First-principles data

hybrid DFT (HSE06) predicts that Na$_{3}$VSe$_{3}$S in R3c has a computed band-gap energy of 1.5 eV. r2SCAN+rVV10 gives Li$_{7}$Pt$_{4}$Bi$_{4}$ in P-43m a computed band-gap energy of 0.0 eV. DD-r2SCANH with spin-orbit coupling predicts that LiGeBr$_{3}$ in Pnma has a computed band-gap energy of 4.8 eV. DFT (r2SCAN) gives Ca$_{3}$Au$_{4}$ in R-3 a computed band-gap energy of 0.0 eV. hybrid DFT (HSE06) predicts that LiMgAlH6 in P321 has a computed band-gap energy of 4.5 eV. DD-r2SCANH with spin-orbit coupling predicts that RbTlH$_{2}$S$_{2}$ in Pm has a computed band-gap energy of 2.8 eV. DFT (r2SCAN) gives PdSb$_{5}$ in P-3m1 (without spin polarization) a computed band-gap energy of 0.0 eV. hybrid DFT (HSE06) predicts that Mg2ZnF6 in P42/mnm has a computed band-gap energy of 8.0 eV. r2SCAN+rVV10 predicts that Li$_{2}$BeSe$_{2}$ in I-42d has a computed band-gap energy of 3.8 eV. DD-r2SCANH with spin-orbit coupling gives wurtzite-stannite Cu2CdGeS4 in Pmn21 a computed band-gap energy of 1.7 eV. As measured, it has a band gap of 2.05 eV (orthorhombic wurtzite-like, quoted from earlier experiment). hybrid DFT (HSE06) predicts that AlI$_{3}$ in P2$_{1}$/c has a computed band-gap energy of 4.0 eV. DFT (r2SCAN) predicts that LaGeBO$_{5}$ stillwellite in P3$_{1}$ has a computed band-gap energy of 4.9 eV. hybrid DFT (HSE06) gives Na$_{3}$(SeO$_{3}$)F in R3m a computed band-gap energy of 5.5 eV. hybrid DFT (HSE06) gives BiAuS2 in Fd-3m a computed band-gap energy of 0.3 eV. hybrid DFT (HSE06) gives K2Li2GeSe4 in C222 a computed band-gap energy of 2.2 eV. hybrid DFT (HSE06) gives Li2GeO3 in Cmc21 a computed band-gap energy of 5.7 eV. As measured, it has an optical gap of 6.0 eV. DFT (r2SCAN) gives Ag$_{3}$AuO$_{2}$ in R-3m a computed band-gap energy of 0.6 eV. DFT (r2SCAN) gives Co$_{2}$Ni$_{2}$CuBe$_{2}$ in I4/mmm a computed band-gap energy of 0.0 eV. hybrid DFT (HSE06) gives LiPH2Se2 in C2/m a computed band-gap energy of 2.5 eV. DD-r2SCANH with spin-orbit coupling gives ZrSnO$_{4}$ in Pnc2 a computed band-gap energy of 5.8 eV. r2SCAN+rVV10 gives AlSiCN in P3m1 a computed band-gap energy of 0.8 eV. DFT (r2SCAN) predicts that ZrSiS in I4/mmm has a computed band-gap energy of 0.0 eV. In experiments on ZrSiS (tetragonal layered, P4/nmm), the band gap is 0 eV (metallic, no gap). r2SCAN+rVV10 predicts that Li2RhPt in P-6m2 has a computed band-gap energy of 0.0 eV. hybrid DFT (HSE06) gives CaB3C4N in Amm2 a computed band-gap energy of 1.0 eV. r2SCAN+rVV10 gives BaSnS$_{2}$ in R-3m a computed band-gap energy of 1.6 eV. As measured, BaSnS2 (monoclinic, P21/c) has a band gap of 2.4 eV. hybrid DFT (HSE06) gives LiAlH4 in Cmmm a computed band-gap energy of 3.6 eV. DFT (r2SCAN) predicts that KFeSe$_{2}$ in I-4m2 has a computed band-gap energy of 0.5 eV. HSE06 with spin-orbit coupling predicts that NaAu$_{3}$Te$_{2}$ in R-3m has a computed band-gap energy of 2.2 eV. DFT (r2SCAN) gives LaZr$_{2}$Si$_{2}$ in Cmmm a computed band-gap energy of 0.0 eV. DFT (r2SCAN) gives Si$_{3}$O$_{4}$NF in Cm a computed band-gap energy of 6.0 eV. DFT (r2SCAN) predicts that BaInSnH in P3m1 has a computed band-gap energy of 0.6 eV. r2SCAN+rVV10 gives GaTh$_{2}$N$_{2}$ in P4/nmm a computed band-gap energy of 0.0 eV.